DFT results

[WC] VCoSi (F-43m): average volume per atom = 12.9 Å^3/atom; vs lab value: VCoSi (Pnma): volume = 12.23 Å³/atom (293 K, diffraction)
[PBE] B2NP (No. 160), -1% biaxial strain in the (0001) plane: average volume per atom = 8.7 Å^3/atom
[PBEsol] LiYS2 (No. 166): average volume per atom = 19.6 Å^3/atom
[rigid-ion Morse (force field)] Sr2TiSnO6 (No. 25), at 2.5 GPa (remark: doubtful): average volume per atom = 12.6 Å^3/atom
[GFN1-xTB (tight binding)] ordered Ga0.8In0.2N (No. 166), -1% biaxial strain in the (0001) plane: average volume per atom = 11.5 Å^3/atom
[r2SCAN+D3(BJ)] WMo2ReS8 (No. 25), +3% uniaxial strain along [100]: average volume per atom = 18.1 Å^3/atom
[PET-MAD-S 1.6 (machine-learned potential)] bcc strontium, +1.6% biaxial strain in the (001) plane: average volume per atom = 56.0 Å^3/atom; vs lab value: unstrained Sr (Fm-3m): volume = 56.32 Å³/atom (diffraction)
[PBEsol] Sr2HfTiO6 (No. 99), +1.5% biaxial strain in the (001) plane: average volume per atom = 13.2 Å^3/atom
[PBE] ordered InAs0.75P0.25 (No. 215): average volume per atom = 28.8 Å^3/atom
[PET-MAD-S 1.6 (machine-learned potential)] Al5InN4As2 (No. 8), +1.2% uniaxial strain along [001]: average volume per atom = 14.7 Å^3/atom
[rVV10] GeSb2S4 (No. 166): average volume per atom = 23.4 Å^3/atom
[PBE] Nd2Ni2Cd (No. 127): average volume per atom = 21.6 Å^3/atom; vs lab value: volume = 21.33 Å³/atom (diffraction)
[r2SCAN] ordered PbGe0.5Sn0.5 (No. 156): average volume per atom = 35.0 Å^3/atom
[MACE-MPA-0+D3(BJ) (machine-learned potential)] Tl8TeS3Se4 (No. 156): average volume per atom = 31.0 Å^3/atom
[rigid-ion Morse (force field)] SrCaTi2O6 (No. 123): average volume per atom = 11.7 Å^3/atom
[r2SCAN] ordered Ga0.5Al0.5N (No. 160): average volume per atom = 10.9 Å^3/atom
[r2SCAN] In3AlP2Sb2 (No. 160): average volume per atom = 28.8 Å^3/atom
[PBE+D3(BJ)] Mo4S4SeTe3 (No. 8): average volume per atom = 20.1 Å^3/atom
[PET-OMAD-S (machine-learned potential)] ZrTaSiPt (No. 47), at 12 GPa: average volume per atom = 15.4 Å^3/atom
[rev-vdW-DF2] HfMoTe4 (No. 187): average volume per atom = 27.5 Å^3/atom
[PBE] LiDyS2 (No. 166): average volume per atom = 20.4 Å^3/atom
[PBE] BaPdF4 (I4/mcm), -0.75% biaxial strain in the (110) plane: average volume per atom = 18.0 Å^3/atom
[PET-OMat-S (machine-learned potential)] Mg3S2Se (I-4m2): average volume per atom = 24.3 Å^3/atom
[PBE] TlGaTe2 (thallium gallium ditelluride) (No. 166): average volume per atom = 30.0 Å^3/atom; vs lab value: TlGaTe2 (I4/mcm): volume = 30.48 Å³/atom (diffraction)
[SevenNet-0 (machine-learned potential)] RbAgIn2Br8 (P-1), at 2 GPa: average volume per atom = 30.4 Å^3/atom
[PBEsol] Sn (Pm-3m): average volume per atom = 28.0 Å^3/atom; vs lab value: Sn (I41/amd): volume = 27.06 Å³/atom (298 K, diffraction)
[SevenNet-0 (machine-learned potential)] kesterite AZTS: average volume per atom = 23.7 Å^3/atom
[r2SCAN] B2 nickel monoaluminide: average volume per atom = 11.8 Å^3/atom; vs lab value: volume = 11.96 Å³/atom (diffraction)
[PBE] HgSiBi2 (No. 156), at 1.5 GPa: average volume per atom = 34.7 Å^3/atom
[EAM (force field)] CoNiAl2 (No. 123), -1.2% biaxial strain in the (110) plane: average volume per atom = 13.3 Å^3/atom
[PBE] MgCu2TiO4 (C2/m): average volume per atom = 11.7 Å^3/atom
[PET-MAD-S 1.6 (machine-learned potential)] Sr4PdPb (No. 31): average volume per atom = 35.9 Å^3/atom